Q: What does r2SCAN+rVV10 give for perovskite KMgF3 [Pm-3m]?
A: The mean atomic volume is 12.4 A^3/atom.
In the lab, it shows a volume of 12.70 Å³/atom (diffraction).

Q: What does r2SCAN meta-GGA give for LiC [Immm] (at 2 GPa)?
A: The mean atomic volume is 11.1 A^3/atom.
In the lab, LiC (Immm) at ambient pressure shows a volume of 11.99 Å³/atom (diffraction).

Q: What does DFT (PBEsol) give for rocksalt NbC [Fm-3m] (uniaxially strained by -1.2% along [110])?
A: The mean atomic volume is 10.9 A^3/atom.
When unstrained NbC (Fm-3m) is measured, the volume is 11.16 Å³/atom (diffraction).

Task: estimate the revPBE result for L12 ScAl3 ((110)-plane biaxial strain: -3%).
Answer: mean atomic volume 16.8 A^3/atom

Task: estimate the EAM (force field) result for AlAg [P4/mmm].
Answer: mean atomic volume 16.7 A^3/atom
Measurements on AlAg (R-3m) find a volume of 17.18 Å³/atom (diffraction).

Q: What does GFN1-xTB (tight binding) give for 3C-SiC [F-43m] (at 9 GPa)?
A: The mean atomic volume is 10.8 A^3/atom.
Measurements on SiC (F-43m) at ambient pressure find a volume of 10.35 Å³/atom (diffraction).

Q: What does PET-OMAD-S (machine-learned potential) give for rocksalt LaP (P = 8 GPa)?
A: The mean atomic volume is 24.5 A^3/atom.
In experiments on LaP (Fm-3m) at ambient pressure, the volume is 27.34 Å³/atom (diffraction).

Q: What does DFT (PBEsol) give for NaCl-type LaTe?
A: The mean atomic volume is 32.6 A^3/atom.
Experiment gives it a volume of 33.32 Å³/atom (diffraction).

Task: estimate the vdW-DF2 result for Ga4SbAs3 [P-43m].
Answer: mean atomic volume 28.3 A^3/atom

Task: estimate the DFT (PBEsol) result for Zr4CN3 [Pm-3m].
Answer: mean atomic volume 12.0 A^3/atom

Task: estimate the PW91 result for ScGaAlN3 [P3m1].
Answer: mean atomic volume 9.9 A^3/atom

Q: What does r2SCAN meta-GGA give for θ-TaN [P-6m2] (P = 3 GPa)?
A: The mean atomic volume is 10.7 A^3/atom.
In experiments on TaN (P-6m2) at ambient pressure, the volume is 10.78 Å³/atom (diffraction).

Q: What does DFT (PBEsol) give for SnSiO4 [I-4] (uniaxially strained by -2.4% along [001])?
A: The mean atomic volume is 17.8 A^3/atom.

Q: What does DFT (PBEsol) give for B2AsSb [P-4m2]?
A: The mean atomic volume is 15.6 A^3/atom.

Task: estimate the DFT (PBEsol) result for LiRuGa2 [Fm-3m].
Answer: mean atomic volume 13.4 A^3/atom
Experimentally, LiRuGa2 (Fm-3m) has a volume of 14.03 Å³/atom (diffraction).

Q: What does SCAN give for perovskite CsCdF3?
A: The mean atomic volume is 17.8 A^3/atom.

Q: What does PET-OMAD-S (machine-learned potential) give for Mg3NF3 [Pm-3m]?
A: The mean atomic volume is 10.7 A^3/atom.
Measurements on it find a volume of 10.71 Å³/atom (diffraction).

Q: What does revTPSS give for cubic BAs [F-43m]?
A: The mean atomic volume is 13.7 A^3/atom.
Experiment gives it a volume of 13.63 Å³/atom (diffraction).

Task: estimate the DFT-LDA result for ZnSe (P = 2 GPa).
Answer: mean atomic volume 20.9 A^3/atom
In experiments on ZnSe (F-43m) at ambient pressure, the volume is 22.55 Å³/atom (diffraction).

Q: What does DFT (PBEsol) give for Ba3Al3Si2GeH3 [R3]?
A: The mean atomic volume is 20.4 A^3/atom.

Q: What does r2SCAN meta-GGA give for Ag2HgI4 [P-42m]?
A: The mean atomic volume is 38.4 A^3/atom.
Experiment gives it a volume of 36.41 Å³/atom (diffraction).

Q: What does DFT (PBEsol) give for BaSrNBr [P2/m]?
A: The mean atomic volume is 26.2 A^3/atom.

Task: estimate the PET-OMAD-S+D3(BJ) (machine-learned potential) result for antifluorite K2Se.
Answer: mean atomic volume 34.5 A^3/atom
Measurements on K2Se (Fm-3m) find a volume of 37.69 Å³/atom (diffraction).

Q: What does DFT (PBE) give for Ga3N2As [P3m1]?
A: The mean atomic volume is 15.6 A^3/atom.